Formula  Space group  Case  Theory  Remark  Result  measured
SmYFe8B2  P6/mmm, no. 191  -  DFT-PBE  -  a-axis length 5.084 angstrom; unit-cell parameter c 7.041 angstrom  -
TiNbSi2  Immm  -  DFT-PBE  -  average DOS within approximately ±0.2 eV of the Fermi level 0.484 states/eV per atom; average Fermi velocity 5.264 10⁵ m/s  -
HfTa3C4  C2/m, no. 12  biaxial ε∥ = -2%, (100) plane  DFT-r2SCAN  -  a-axis length 10.69 angstrom; lattice parameter b 3.121 angstrom; unit-cell parameter c 5.402 angstrom; volumetric mass density 14.38 g/cm3; average nearest-neighbor distance 2.220 angstrom; d_min(Ta–first shell) 2.211 angstrom  -
BPS4  I222  +3.6% biaxial strain in the (001) plane, other dimensions held  r2SCAN+D3(BJ)  -  calculated band-gap energy 2.4 eV  unstrained BPS4 (alloy, Ibam): band gap = 3.3 eV (UV-vis-NIR spectroscopy)
Al2B2N3Sb  P-6m2, no. 187  -  LAK  -  average DOS within approximately ±0.2 eV of the Fermi level 0.457 states/eV per atom  -
ordered Na0.5Li0.5BiO3  R3, no. 146  lattice fixed to that of NaLiNb2O6  DFT-PBE  -  calculated smallest valence-to-conduction band gap at the same k-point 0.932 eV  -
Cd2SbTaAs4  Pmm2, no. 25  -  PET-OMAD-S+D3(BJ) (machine-learned potential)  without LO-TO splitting  ω_max(Γ) 275 cm^-1  -
NbCo2  Fd-3m, no. 227  biaxial ε∥ = -1%, (111) plane  revPBE  -  average DOS within approximately ±0.2 eV of the Fermi level 1.530 states/eV per atom  -